DFT results

Q: What does DFT (PBE) give for tetragonal Ga2 In3(1 0 0) (I4/mmm) (thickness t = 3.4 Å)?
A: The WF is 4.02 eV.

Task: estimate the SCAN result for monoclinic Al1 Ga1 In1 O6 Sc1 (Cm) (remark: doubtful: it includes the strain energy of another functional's geometry).
Answer: enthalpy of formation -2.80 eV atom⁻¹

Task: estimate the SevenNet-0 (machine-learned potential) result for orthorhombic Ge6 Nb1 Ta2(0 0 1) (C222) (thickness t = 6.8 Å).
Answer: specific surface energy 1.17 J m⁻²

Q: What does DFT (PBE) give for a neutral vacant O site (next to 3 Sn) in orthorhombic O8 Si1 Sn3 (Cmmm) (24-atom supercell, elemental reference states) (remark: doubtful)?
A: The energy of formation is 3.74 eV.

Q: What does PET-OMat-S+D3(BJ) (machine-learned potential) give for InGaSe2 (C2/m)?
A: The isotropic shear modulus μ (Hill approximation) is 15.41 GPa, the E_VRH is 38.42 GPa and the Poisson's ratio (Voigt–Reuss–Hill average) is 0.246.

Q: What does PBE0@PBE give for zincblende BN?
A: The calculated smallest valence-to-conduction band gap at the same k-point is 11.33 eV.
Measurements on BN (hexagonal (layered), P63/mmc) find a smallest direct gap of 6.42 eV (film, 300 K, photocurrent excitation spectroscopy).

Q: What does PBE+D3(BJ) give for In2Ga2TeS3 (R3m)?
A: The average volume per atom is 25.7 Å³/atom.

Q: What does hybrid DFT (HSE06) give for triclinic Ga3 In1 Se3 Te1 (P1)?
A: The calculated maximum bandgap in the neighbourhood of the Fermi energy is 1.185 eV and the calculated occupied-unoccupied gap is 1.185 eV.

Task: estimate the PBE+D3(BJ) result for a freestanding sheet of monoclinic C2 I2 La1 Y1 (Cm) (1L nanosheet).
Answer: average distance from each atom to its closest neighbor 2.303 Å, distance between the outermost atomic planes 7.186 Å, cell length a 3.977 Å and lattice parameter b 7.389 Å

Task: estimate the AM05 result for trigonal Ag2 In3(10-10) (P-3m1) (thickness t = 12.2 Å).
Answer: WF 4.12 eV

Task: estimate the HSE06@PBE result for rutile SnO₂(1 1 0) (P4₂/mnm) (thickness t = 10.1 Å).
Answer: calculated smallest valence-to-conduction band gap at the same k-point 2.262 eV
In the lab, bulk SnO2 (rutile, P42/mnm) shows a band gap of 3.8 eV (powder, UV-vis-NIR diffuse reflectance).

Q: What does hybrid DFT (HSE06) give for low cristobalite (SiO₂)?
A: The calculated band gap is 7.42 eV.
Measurements on SiO2 (amorphous, fused silica) find a band gap of 8.7 eV.